[r2SCAN] BaCaTi₂O₆ in No. 38, (001) in-plane biaxial strain of -1%: mh* (harmonic average over directions) = 1.290 m0, energy difference ΔE with respect to the unstrained lattice = 3.185 meV/atom, half-trace of the in-plane stress tensor (compression negative) = -3.866 GPa
[r2SCAN] Co₄MnSbO₈ in No. 12: maximum local spin moment = 3.790 μB
[PBE+D3(BJ)] Al4Se3Te3 in P2/m: ΔEf = -0.53 eV/atom
[PBEsol] Pd₂Ni₂GeSi₃ in No. 6, (001) in-plane biaxial strain of -1.5%: mean density of states in a window of roughly ±0.2 eV centred on EF = 0.302 states/eV per atom, energy difference ΔE with respect to the unstrained lattice = 4.163 meV/atom, half-trace of the in-plane stress tensor (compression negative) = -3.359 GPa
[PBE] Mn3S2Se in I-4m2, -1.2% biaxial strain in the (001) plane (remark: not the ground state; doubtful): mean density of states in a window of roughly ±0.2 eV centred on EF = 0.315 states/eV per atom, electron spin polarization in an energy window around EF = -29.32 %
[PBEsol] KBe2BO3F2 in R-3c: cell parameter a = 4.431 Å, lattice parameter c = 37.65 Å, crystallographic density Dx = 2.396 g/cm³, average nearest-neighbor distance ⟨dNN⟩ = 1.598 Å, smallest first-neighbour distance of fluorine = 1.532 Å, longest F–X distance (X = first-shell neighbor) = 1.532 Å [lab value: a = 4.429, c = 37.11 Å (R-3c layered structure, 300 K, synchrotron powder XRD); KBe2BO3F2 (R32): density 2.4 g/cm³ (single crystal)]
[PET-MAD-S 1.6 (machine-learned potential)] Na₂AgBi₃S₆ in No. 12: cell volume per atom = 23.4 Å3/atom
[MACE-MPA-0 (machine-learned potential)] TaW₅N₆ in No. 12: K0 = 479 GPa